Simulation summary

hexagonal tungsten phosphide [#194] was studied in r²SCAN, where its V/N equals 14.4 Å³ per atom. Experiment gives WP (Pnma) a volume of 14.39 Å³/atom (diffraction).

Within r2SCAN+rVV10, NaBaIr4As4 [Cmmm] is found to have a V/N of 20.5 Å³ per atom.

cubic VPtAl [#216] was studied in PBEsol, where its V/N equals 16.5 Å³ per atom.

RbLi2LaF6 [P4/mmm] was studied in r²SCAN, where its V/N equals 12.1 Å³ per atom.